Crystal, Space group, System, Method, Remark, Result, lab value
WS2, -, "As_S in a sheet, with 12.5% arsenic", WC, -, theoretical widest gap near the Fermi level 1.521 eV; theoretical gap between filled and empty levels 0.000 eV, -
rhombohedral ordered Mg0.5Zn0.5O, R-3m, "(11-20) slab, 4.6 Å thick film", PBE+D3(BJ), -, electron affinity 4.1 eV, -
orthorhombic Al2PbO4, Ama2, -, PBEsol, doubtful, hole mass (harmonic mean over directions) 1.694 m_e, -
In3GaTe2Se2, Cm, "sheet, 2 layers", PBE+D3(BJ), -, mean distance to the nearest neighbour 2.654 Å; height between the outermost atoms 14.14 Å; mean spacing of the layers 8.512 Å, -
LaScAlGaO6, R3, -, PBE0, doubtful: it includes the strain energy of another functional's geometry, energy of mixing from LaAl2GaO6 and LaSc2GaO6 in the R3 structure -39.15 meV/atom, -
NbIrSi, Pnma, "(100) surface, 12.8 Å film", PW91, -, work function 4.6 eV, -
orthorhombic Mo2TiSi6, C222, "(001) slab, 19.5 Å thick film", PBE, -, work function 4.3 eV, -
hexagonal PbBr2, P63mc, "isolated sheet, 2-layer slab", HSE06@PBE, -, theoretical band gap 3.5 eV, "bulk PbBr2 (Pnma): optical gap 3.97 eV (8 K, polarized reflectance)"
ScGaAlN3, Imm2, "(010) surface, 6.6 Å film", HSEsol, -, theoretical smallest direct gap 3.034 eV, -
trigonal CdMg2O3, P-3m1, "(10-10) slab, 10.6 Å thick film", r²SCAN, -, work function 3.7 eV, -
tetragonal Al2CuCo, P4/mmm, "(110) slab, 8.2 Å thick film", r²SCAN, doubtful, work function 4.7 eV, -
CoPtO2 delafossite, -, "(11-20) slab, 8.6 Å thick film", PBE, -, work function 4.7 eV, -
stage-2 LiC12, -, "isolated sheet, 2-layer slab", LDA, -, density of states within about 0.2 eV of the Fermi level 0.141 states/eV per atom, -
4H-SiC, P63mc, "(10-10) slab, film thickness: 5.4 Å, termination: H", BLYP, -, ionization energy 5.0 eV, -
ZnCd2Hg3S3Te3, Cm, "(010) surface, 6.5 Å film", PET-OMat-S+D3(BJ) (machine-learned potential), -, surface energy 0.4 J/m2, -
tetragonal Li3PS2Se2, P-421m, -, r²SCAN, doubtful: it includes the strain energy of another functional's geometry, energy of formation -1.0 eV/atom, -